According to rev-vdW-DF2, Bi4Te3S3 (Cm) has a heat of formation of -0.32 eV atom⁻¹.
At the r2SCAN+rVV10 level, Nb3Se2S4 (C2/m) shows a heat of formation of -1.11 eV atom⁻¹.
According to r2SCAN, Y3Pd2Si3 (Cmcm) has a heat of formation of -1.01 eV atom⁻¹.
At the HSE06 level, CaBi2Ta2O9 (I4/mmm) shows a heat of formation of -2.37 eV atom⁻¹.
According to r2SCAN, Al3YN4 (Cm) has a heat of formation of -1.44 eV atom⁻¹.
At the r2SCAN level, ZrHf2N (C222_1) shows a heat of formation of -1.05 eV atom⁻¹.
At the r2SCAN level, tetragonal scheelite BiVO4 (I41/a) shows a heat of formation of -2.12 eV atom⁻¹.
At the r2SCAN level, CaGeF6 (R-3) shows a heat of formation of -3.30 eV atom⁻¹.
According to r2SCAN, SnS2 (P42/mnm) has a heat of formation of -0.31 eV atom⁻¹. In experiments on SnS2 (P-3m1), the formation enthalpy is -36.7 kcal/mol (298 K).
According to PBEsol, TaV2C (P4/nmm) has a heat of formation of -0.39 eV atom⁻¹.
At the r2SCAN level, V5Si3 (I4/mcm) shows a heat of formation of -0.62 eV atom⁻¹. Experimentally, it has a formation enthalpy of -472 kJ/mol (powder, calorimetry).
At the r2SCAN level, Cu3La (Pnma) shows a heat of formation of -0.14 eV atom⁻¹.
At the r2SCAN level, YCu6O8Cl (Fm-3m) shows a heat of formation of -1.28 eV atom⁻¹.
According to r2SCAN+rVV10, Bi2Pt3Se2 (I2_13) has a heat of formation of -0.33 eV atom⁻¹.
At the r2SCAN level, ZrSr4O6 (R-3c) shows a heat of formation of -3.19 eV atom⁻¹.
At the r2SCAN level, RuTi3 (Immm) shows a heat of formation of -0.43 eV atom⁻¹.
At the r2SCAN+rVV10 level, Ca2V2O7 (P-1) shows a heat of formation of -3.07 eV atom⁻¹. Experimentally, it has a formation enthalpy of -3083 kJ/mol, or -2.905 eV/atom (298 K, Kubaschewski's thermochemical tables).
At the r2SCAN+D4 level, GeSiSe3 (P21/c) shows a heat of formation of -0.36 eV atom⁻¹.
According to HSEsol, SnCd3Rb2P4 (Cm) has a heat of formation of -0.31 eV atom⁻¹.
At the r2SCAN+rVV10 level, CaGaN (P4/nmm) shows a heat of formation of -0.91 eV atom⁻¹.
At the HSE06 level, Ca5Sn2As6 (Pbam) shows a heat of formation of -0.96 eV atom⁻¹.
According to PBEsol, Ni3GeS (Pmc21) has a heat of formation of -0.38 eV atom⁻¹.
According to HSE06, GeMoO4 (Cmmm) has a heat of formation of -1.77 eV atom⁻¹.
At the r2SCAN level, CsCu5S3 (Pmma) shows a heat of formation of -0.48 eV atom⁻¹.